Simulation summary

An Ag_Ti center in Zr3Ti2Si3 in No. 193 (1 in 8) was studied in PBEsol, where its substitution energy equals 2.11 eV.

When Al0.5In0.5N (alloy, wurtzite, P63mc) is measured, the optical gap is 2.56 eV (film, sputtered on sapphire, degenerate n-type 10^20-10^21 cm-3, Burstein-Moss shifted). Within HSE06@PBE, the (11-20) surface of InAlN2 in P3m1 (9.9 Å film) is found to have a calculated smallest direct gap of 2.079 eV.

titanium(II) sulfide(11-20) in No. 187 (6.4 Å film) was studied in LDA, where its mean distance to the nearest neighbour equals 2.376 Å, its distance between the film's outermost nuclei equals 5.120 Å and its shortest distance between two atoms equals 2.350 Å.

Within PET-OMAD-S (machine-learned potential), PbBi in No. 11 (remark: doubtful) is found to have a volume of 31.1 Å³/atom.

Within PBEsol, the (110) surface of zinc-blende SiGe in F-43m (5.9 Å film, hydrogen-capped) is found to have an electron affinity of 3.23 eV.

A sheet of 1T-SnSe2 in P-3m1 (5 layers) was studied in PBE+D3, where its ionization potential equals 5.80 eV.

Within LDA, Sb substituting for Si (site 2 of 2) in alpha-Si3N4 in P31c (1 in 12) (remark: doubtful: the moment doesn't fit the electron count, so bands are partly filled on this k-mesh) is found to have a net spin moment of the cell of 0.833 μB and a largest spin moment on one atom of 0.186 μB.

Within HSE06@PBE, a film with its surfaces parallel to the (110) planes of indium(III) phosphide (about 8 Å thick) is found to have an ionization potential of 5.61 eV.

Within PBEsol, YInHf2O7 in No. 5 is found to have a formation energy of -3.09 eV/atom.

Within HSE06, Pb3ZrTiSnO9 in No. 6 is found to have a calculated band gap of 3.74 eV.

A sheet of HfTiS4 in P2/m (1 layer) was studied in SCAN, where its ionization potential equals 6.34 eV.

As substituting for P in Ir2P in Fm-3m (1 in 8) was studied in RPBE, where its density of states within about 0.4 eV of the Fermi level equals 0.341 states/eV per atom.

Within PET-OMat-S (machine-learned potential), a Mo_W⁰ center in W2MoSi6 in No. 21 (36-atom cell, from the pure elements) is found to have a formation energy of -0.56 eV.

As measured, AgAlTe2 (I-42d) has a band gap of 2.3 eV. Within PBE0, chalcopyrite silver aluminium telluride is found to have a calculated band gap of 2.63 eV.

Within MACE-MPA-0 (machine-learned potential), the (110) surface of YCu in Pm-3m (14.7 Å film) is found to have a surface energy of 0.96 J/m2.

Within PBE+D3(BJ), a sheet of GaAsP2 in Cm (1 layer) is found to have a cleavage energy of 0.81 J/m2.